* AuP₂ (space group C2/c, monoclinic): r2SCAN volume 18.6 Å³ per atom
* CrSi₂P₂Cl₂ (space group Cm, monoclinic): r2SCAN volume 22.3 Å³ per atom
* Au2Sc3F15 (space group P-1): r2SCAN volume 18.4 Å³ per atom
* PCl₄ (space group Cm, monoclinic): r²SCAN+D4 volume 29.4 Å³ per atom
* Ga₃Lu₅O₁₂ (space group P1̄, triclinic): HSE06 volume 11.4 Å³ per atom
* Gd2NiSi3 (space group C2221): r2SCAN volume 18.7 Å³ per atom
* BeB₄C₂N₂ (space group P1, triclinic): r2SCAN volume 8.3 Å³ per atom
* LaRb₃Sb₂ (space group Ibam, orthorhombic): r²SCAN+rVV10 volume 48.2 Å³ per atom
* MgSiF6 (space group P21/c): r2SCAN volume 11.4 Å³ per atom
* AlY₃I₃ (space group P3̄1m, trigonal): r2SCAN volume 35.8 Å³ per atom
* Li2Ba2Pt12Ga3 (space group C2/m), no spin: r2SCAN volume 17.6 Å³ per atom
* NiZrP₂ (space group P4/nmm, tetragonal): r2SCAN volume 14.5 Å³ per atom
* CrMo₂B₆ (space group P6/mmm, hexagonal): r2SCAN volume 8.5 Å³ per atom
* cubic sodium selenoantimonate (space group I4̄3m, cubic): r²SCAN+rVV10 volume 25.6 Å³ per atom; vs experiment: volume 26.38 Å³/atom (diffraction)
* Ba2CdAs2 (space group I4/mmm): r2SCAN volume 38.3 Å³ per atom; vs experiment: Ba2CdAs2 (Cmc21): volume 32.18 Å³/atom (150 K, diffraction)
* AgNb (space group P4/nmm, tetragonal): r2SCAN volume 17.9 Å³ per atom
* Mn₃O₄ (manganese(II,III) oxide) (space group Pbam, orthorhombic): r²SCAN+U volume 10.2 Å³ per atom; vs experiment: Mn3O4 (I41/amd): volume 11.21 Å³/atom (diffraction)
* Rh3InPbS2 (space group R-3m): r2SCAN volume 18.4 Å³ per atom
* Mg2PtCuIn2 (space group F222): PBE volume 19.4 Å³ per atom
* AlYYbO₄ (space group I4mm, tetragonal): r2SCAN volume 11.2 Å³ per atom
* BaCl₂·2H₂O (space group P4/nmm, tetragonal): r2SCAN volume 14.5 Å³ per atom; vs experiment: BaH4Cl2O2 (P21/c): volume 14.52 Å³/atom (diffraction)
* PtSrRb₂O₄ (space group P2/c, monoclinic): r2SCAN volume 16.3 Å³ per atom
* Ir₃FeMn₄H (space group P4/mmm, tetragonal): r2SCAN volume 12.1 Å³ per atom
* CoNa₄S₄ (space group P4̄2₁c, tetragonal): r2SCAN volume 22.1 Å³ per atom